formula  symmetry  lab value  functional  remark  volume [Å³ per atom]
alpha-strontium metatantalate  -  volume = 13.12 Å³/atom (diffraction)  DFT-PBEsol  -  13.1
hafnium indium carbide MAX phase  -  -  optB88-vdW  -  17.7
beryllium telluride  #216  -  revPBE  -  23.2
GdPt2  Fd-3m  volume = 18.54 Å³/atom (diffraction)  DFT-PBE  -  19.2
tetragonal Br5CsPb2  #140  -  DFT-r2SCAN  -  35.3
body-centered orthorhombic beryllium hydride  -  volume = 8.09 Å³/atom (diffraction)  DFT-HSE06  -  7.8
demicheleite-(Br) (bismuth sulfobromide)  #62  volume = 26.00 Å³/atom (diffraction)  DFT-PBE  it relaxed far from the starting structure  32.1
Ba3P4S16Tb2  #60  volume = 24.74 Å³/atom (293 K, diffraction)  revPBE+D3  -  23.9
GdScO3  Pnma  volume = 12.47 Å³/atom (diffraction)  PBE+D3  -  12.5
K2PdSe10  #55  -  r²SCAN+D3  -  29.0
orthorhombic palladium monogermanide  -  volume = 15.75 Å³/atom (diffraction)  DFT-r2SCAN  -  16.3
perovskite potassium magnesium fluoride  #221  volume = 12.70 Å³/atom (diffraction)  rev-vdW-DF2  -  12.9
rock-salt lanthanum nitride  #225  volume = 18.30 Å³/atom (diffraction)  DFT-PBE  -  18.7
Ag7P3PbS12  #14  volume = 21.37 Å³/atom (293 K, diffraction)  BLYP  it relaxed far from the starting structure  25.7
Ga4Mn  #229  -  HSEsol  -  17.3
B5BaKO9  #14  volume = 12.29 Å³/atom (296 K, diffraction)  DFT-PBEsol  -  12.4
cubic Laves phase Al2Lu  #227  -  HSE06+D3  -  18.4
Au2Er  #139  volume = 19.94 Å³/atom (diffraction)  DFT-PBE  -  20.7
calcium metavanadate  #12  -  DFT-PBE  it relaxed far from the starting structure  15.7
CdCsInTe3  #15  volume = 39.58 Å³/atom (293 K, diffraction)  BLYP  -  46.0
MAX-phase GaNTi2  -  -  OFR2  -  12.7
FeGa3  P42/mnm  volume = 16.12 Å³/atom (diffraction)  DFT-PBE  -  16.1
Au2Lu  #139  -  PET-MAD (a learned potential that was trained on r²SCAN), at its own relaxed structure and not DFT's  -  19.7
CInTi2 MAX phase  -  -  SCAN  -  14.9